GeN in P-3m1 by HSE06 => calculated least direct gap 1.86 eV
NaLa2AuO4 in C222 by HSE06 => calculated least direct gap 1.93 eV
KPbBiF6 in P-6 by PBE => calculated least direct gap 4.74 eV
FeCrO3 in C2/m by r2SCAN => calculated least direct gap 1.55 eV; vs expt.: FeCrO3 (alloy, R-3c): band gap = 1.67 eV (diffuse reflectance at room temperature)
BaAc2SeF6 in P-3m1 by r2SCANh => calculated least direct gap 4.63 eV, density 6.94 g/cm³, energy above competing phases 20 meV/atom
K3ScO2I2 in P-1 by r2SCAN => calculated least direct gap 1.83 eV
Na3MgNbO5 in C2 by HSE06 => calculated least direct gap 5.31 eV
Mg4CdSe5 in I-4 by HSEsol => calculated least direct gap 3.10 eV, density 3.82 g/cm³, energy above competing phases 25 meV/atom
Li2SeCl6 in P42/mnm by HSE06 => calculated least direct gap 3.30 eV
LiCdI3 in P3m1 by HSE06 => calculated least direct gap 3.00 eV
LiTl4GaO4 in I-4 by HSE06 => calculated least direct gap 2.30 eV
NaFeMo2O8 in C2/m by r2SCAN+U => calculated least direct gap 2.95 eV
Li2Mo3Se4 in R-3 by HSE06 => calculated least direct gap 2.10 eV
NbI3Br in C2 by HSE06 => calculated least direct gap 1.37 eV
AlAsO4 in P3121 by HSE06 => calculated least direct gap 6.35 eV
SrB2O3F2 in P321 by HSE06 => calculated least direct gap 9.21 eV, density 4.14 g/cm³, energy above competing phases 76 meV/atom
RbNaZrF6 in Pnma by r2SCAN0 => calculated least direct gap 10.48 eV, density 3.26 g/cm³, energy above competing phases 19 meV/atom
RbAu2SbP2 in C2/c by r2SCAN+rVV10 => calculated least direct gap 1.07 eV
HfNCl in R-3m by HSE06 => calculated least direct gap 3.63 eV; vs expt.: smallest direct gap = 4.0 eV (powder, optical spectroscopy)
Tl2AgVS4 in C2/c by HSE06 => calculated least direct gap 2.09 eV
Ca2PbO4 in Pbam by PBE => calculated least direct gap 1.67 eV
NaSb(BO3)2 in R-3 by r2SCAN => calculated least direct gap 4.80 eV
BaHfF6 in R-3 by HSE06 => calculated least direct gap 9.74 eV
TlCuF3 in I4/mcm by HSE06 => calculated least direct gap 3.75 eV